Calculated properties

crystal & space group & case & method & result & experiment \\
\hline
LiBeN & P21/c & - & r2SCAN, of the electrons alone, at long wavelengths & refractive index 2.028; optical birefringence 0.148 & - \\
Ba3 Ge1 O1 & R$\bar{3}$c & - & DFT-r2SCAN & density ρ 5.37 g/cm³; E$_{compound}$ − E$_{competing}$ phases -25 meV/atom; cohesion energy 4.08 eV per atom & - \\
O11 Sc8 & P$\bar{1}$ & - & DFT-r2SCAN & density ρ 3.73 g/cm³; E$_{compound}$ − E$_{competing}$ phases 30 meV/atom; cohesion energy 7.03 eV per atom & - \\
B4 V3 & P$\bar{4}$m2 & - & DFT-r2SCAN & mean atomic volume 8.4 Å³/atom & B4 V3 (Immm): volume 8.52 Å³/atom (diffraction) \\
LaCoC & P42/mmc & - & DFT-r2SCAN & Fermi-level spin polarization magnitude 0.0 % & - \\
Ge4 Mo1 Nb1 & P4/mmm & - & DFT-r2SCAN & density ρ 8.49 g/cm³; E$_{compound}$ − E$_{competing}$ phases 67 meV/atom; cohesion energy 4.77 eV per atom; density of states at the Fermi energy 0.28 per eV per atom & - \\
LaAgBi2 & P4/nmm & - & DFT-r2SCAN & Allen-Dynes logarithmic average frequency ω$_{ln}$ calculated with the r2SCAN functional 7.9 meV; r2SCAN London penetration depth λ$_L$ in the clean limit 54 nm; ξ$_0$ (clean limit, r2SCAN) 3250 nm; λ$_{ep}$⟨(ħω)²⟩ 39 meV² & - \\
BaNi2Ge2 & I4/mmm & - & r2SCAN, from the optical spectrum & plasma frequency of the Drude term 4.60 eV & - \\
As4 Ca1 Li4 Sr3 & P6$_3$mc & - & DFT-r2SCAN & optical dielectric constant calculated with r2SCAN 7.69 & - \\
Hf2 N8 Sc1 Ti5 & I4/mmm & - & DFT-r2SCAN & ΔE$_f$ -1.94 eV per atom & - \\
La5Ge3N & P63/mcm & - & r2SCAN+rVV10 & mean atomic volume 26.3 Å³/atom & - \\
As2 Cs5 K1 & P4/mmm & - & r2SCAN+rVV10 & ΔE$_f$ -0.41 eV per atom & - \\
Ca1 In1 Tl1 & P6$_3$mc & - & DFT-r2SCAN & ΔE$_f$ -0.48 eV per atom & - \\
B2 Ba1 Se4 & Cccm & - & r2SCAN+rVV10 & density ρ 4.63 g/cm³; E$_{compound}$ − E$_{competing}$ phases 17 meV/atom; cohesion energy 4.51 eV per atom & - \\
Cs2 Hg1 S2 & I4/mmm & - & r2SCAN+rVV10 & mean atomic volume 41.8 Å³/atom & - \\
Na3Ga3S4 & C2/m & gap: HSE06, wavelength: 1550, thickness: 500 & an independent-particle absorption spectrum (r2SCAN, shifted to HSE06's gap) & calculated energy of the absorption threshold above the fundamental gap 0.10 eV; 1550 nm refractive index 2.42; Δn at 1550 nm 0.304 & - \\